Benchmark for K3GeTe3 (C2/c)

Volume. Calculations give 36.7 Å³/atom with r2SCAN+rVV10. Experiment gives 37.66 Å³/atom (diffraction).